Simulation summary

| compound | space group | lab value | functional | E<sub>form</sub> [eV/atom] |
|---|---|---|---|---|
| La<sub>2</sub>CdGeO<sub>6</sub> | No. 148 | - | r2SCAN | -2.70 |
| AgP<sub>3</sub>O<sub>9</sub> | No. 20 | - | r2SCAN | -1.75 |
| RbBaUSe<sub>4</sub> (rubidium barium uranium selenide) | No. 107 | - | r2SCAN+rVV10 | -1.69 |
| Rb<sub>3</sub>ZrF<sub>8</sub> (rubidium zirconium fluoride) | No. 121 | - | r2SCAN | -3.22 |
| Cs<sub>3</sub>TlCl<sub>6</sub> (cesium thallium chloride) | No. 14 | - | r2SCAN+rVV10 | -1.82 |
| Hf<sub>2</sub>PtAl<sub>3</sub> intermetallic | No. 194 | - | r2SCAN | -0.82 |
| C<sub>8</sub>H<sub>2</sub>Cu<sub>2</sub>N<sub>12</sub>O | No. 15 | - | r2SCAN+rVV10 | 0.23 |
| ScSb (scandium antimonide) | No. 194 | ScSb (Fm-3m): formation enthalpy -224 kJ/mol (298 K, direct synthesis calorimetry) | r2SCAN+rVV10 | -1.12 |
| TiP<sub>4</sub> (titanium phosphide) | No. 15 | - | r2SCAN | -0.48 |
| Hf3CTe | Cmcm | - | r2SCAN | -0.76 |
| HoAgS<sub>2</sub> (holmium silver sulfide) | No. 96 | - | r2SCAN | -1.56 |
| Ni6CuZn | P-6m2 | - | r2SCAN | -0.01 |
| Sc<sub>4</sub>CuAu<sub>2</sub>Ga intermetallic | No. 166 | - | r2SCAN | -0.66 |
| PdAuAl intermetallic | No. 63 | - | r2SCAN | -0.58 |
| CuPtPSe<sub>2</sub> | No. 36 | - | r2SCAN | -0.44 |
| Rb<sub>6</sub>AuH<sub>2</sub>Cl<sub>3</sub> | No. 12 | - | r2SCAN+rVV10 | -1.23 |